crystal & symmetry & system & experimental value & functional & remark & result \\
\hline
Al8Pt2Rh3Ir3 & Fmm2, orthorhombic & Fmm2 ordering, 71% unlike pairs & - & r2SCAN meta-GGA & - & volume 14 Å³ per atom \\
Co5Al4 & I4/mmm, tetragonal & lattice parameters set to Fe4Co5 values & - & DFT (PBEsol) & - & largest spin moment on one atom 0.854 μB \\
AlCdCuS3 & Cm, monoclinic & - & - & SevenNet-l3i5 (machine-learned potential) & - & volume 21 Å³ per atom \\
La4GeAsTe2 & P2/m, monoclinic & - & - & mBEEF & - & calculated band gap 0.0 eV \\
CdCoFe & P3m1, trigonal & - & - & SOGGA11 & doubtful: it includes the strain energy of another functional's geometry & energy of formation 0.4 eV per atom \\
CuAlCo5 & I4mm, tetragonal & - & - & SevenNet-0 (machine-learned potential) & - & shear modulus (Hill average) 53.36 GPa; Young's modulus (Hill average) 144.6 GPa; elastic constant C11 264.7 GPa; elastic constant C12 75.15 GPa; elastic constant C13 154.7 GPa; elastic constant C33 201.2 GPa \\
ordered Hf0.5Ti0.5O2 & Cmmm, orthorhombic & lattice parameters set to HfGeO4 values & Hf0.5Ti0.5O2 (columbite-type (alpha-PbO2), disordered cations, Pbcn): bulk modulus = 147 GPa (ceramic, 300 K, high-pressure x-ray diffraction) & r2SCAN meta-GGA & - & bulk modulus 289 GPa \\
Au2SrBa3O & C2/m, monoclinic & uniaxially strained by +0.5% along [010] & - & r2SCAN meta-GGA & - & lattice constant a 7.284 Å; lattice constant b 16.99 Å; lattice constant c 4.979 Å; density 6.715 g/cm³; mean distance to the nearest neighbour 2.885 Å; shortest distance from Sr to its first shell of neighbours 2.490 Å \\
La3Au3Sb2AsH3 & R3 & - & - & HSE06 hybrid DFT & - & calculated band gap 0.7 eV \\
1T-hafnium disulfide & - & uniaxially strained by +2% along [0001] & - & rev-vdW-DF2 & - & volume 22 Å³ per atom \\
Hf2FeSi & Pmmn & - & - & r2SCAN meta-GGA & - & volume 17 Å³ per atom \\
Li2BaSiO4 (lithium barium orthosilicate) & I-42m, tetragonal & -2% isotropic strain within the (100) plane & - & evGW@r²SCAN & - & calculated smallest direct gap 7.984 eV; median energy of the optical transitions 14.43 eV \\
Bi2AlS4Cl & C2/m & - & - & r2SCAN meta-GGA & - & density 5.378 g/cm³; mean distance to the nearest neighbour 2.567 Å; lattice constant a 12.14 Å; lattice constant b 3.769 Å; lattice constant c 9.397 Å; β of the conventional cell 119.0 ° \\
SbPS & P4/nmm, tetragonal & - & - & r²SCAN+D3(BJ) & - & density 5.231 g/cm³; mean distance to the nearest neighbour 2.714 Å; lattice constant a 3.710 Å; lattice constant c 8.524 Å; mean distance from the S site to its 4 nearest neighbours 2.760 Å \\
CoRh3Ru4 & Pm, monoclinic & +1.6% biaxial (001) strain at constant perpendicular cell length & - & DFT (PBEsol) & - & mean distance to the nearest neighbour 2.608 Å; shortest distance from Co to its first shell of neighbours 2.582 Å; longest distance from Co to its first shell of neighbours 2.751 Å \\
BiCaSeS & R3m, rhombohedral & - & - & DFT-LDA & - & density of states within about 0.2 eV of the Fermi level 0.571 states/eV per atom; mean Fermi velocity 4.271 10⁵ m/s \\
Ga4Ag3PdSrBa & I212121, orthorhombic & uniaxially strained by +4.5% along [001] & - & r2SCAN meta-GGA & - & density of states within about 0.4 eV of the Fermi level 0.502 states/eV per atom; energy relative to the unstrained cell 3.233 meV/atom; uniaxial stress, positive in tension 1.300 GPa \\
VNaN2 & Fd-3m, cubic & - & - & DFT (PBEsol) & - & mean electron mass 0.25 electron masses \\
UPtIn & P-62m & +4.5% biaxial strain in the (10-10) plane, other dimensions held & unstrained UPtIn (Fe2P type, P-62m): saturation moment per atom = 0.0833 μB (polycrystal, 4.2 K, spontaneous moment) & r2SCAN meta-GGA & - & net moment 0.9 μB per atom \\
Al6MnSr & P4/mmm, tetragonal & - & - & HSE06 hybrid DFT & doubtful & energy of formation -0.1 eV per atom \\
rutile WO2 & P42/mnm & at 1.5 GPa & - & DFT-LDA & - & density of states within about 0.2 eV of the Fermi level 0.274 states/eV per atom \\
Sn5S4Se6 & P3m1 & - & - & HSE06+D3(BJ) & doubtful: it includes the strain energy of another functional's geometry & energy of formation -0.5 eV per atom \\
CuAu2 & Fmmm, orthorhombic & I4mm ordering & - & rMS-RPBEl & - & density of states within about 0.4 eV of the Fermi level 0.287 states/eV per atom \\
C6H4BCl3N2Se & C2/m, monoclinic & - & - & PET-OMAD-S+D3(BJ) (machine-learned potential) & without LO-TO splitting & top optical phonon 3146 cm⁻¹ \\
Ga3AsSeS2 & Cm & - & - & r2SCAN meta-GGA & - & mean electron mass 0.37 electron masses \\
GaBa2SbO6 & Fm-3m, cubic & - & - & RPA@r²SCAN & - & energy of formation -2.5 eV per atom \\
MnCaSb2 & P4/nmm, tetragonal & +3% biaxial (001) strain at constant perpendicular cell length & - & DFT (PBEsol) & - & largest spin moment on one atom 3.541 μB; energy relative to the unstrained cell 17.16 meV/atom; mean in-plane stress, positive in tension 3.583 GPa \\
ZrAu4 & I4/m & +1% biaxial strain in the (001) plane & - & MACE-MPA-0 (machine-learned potential) & - & energy relative to the unstrained cell 1.109 meV/atom; mean in-plane stress, positive in tension 0.942 GPa \\
SnInCo & P4mm, tetragonal & at p = 4 GPa & - & DFT-LDA & - & net moment 0.2 μB per atom \\
cubic perovskite sodium niobate & - & - & - & r²SCAN+D3(BJ) & doubtful & hole mass (harmonic mean over directions) 1.580 m_e \\
Zr3SiP & Cmcm, orthorhombic & - & - & PET-OMat-S (machine-learned potential) & without LO-TO splitting & top optical phonon 459 cm⁻¹ \\
rhombohedral tungsten disulfide & - & - & WS2 (P63/mmc): Young's modulus = 302.4 GPa (monolayer) & vdW-DF2 & - & shear modulus (Hill average) 28.59 GPa; Young's modulus (Hill average) 71.93 GPa; energy relative to the trigonal prismatic (2H) structure -1.50 meV/atom; Poisson's ratio (Hill average) 0.258 \\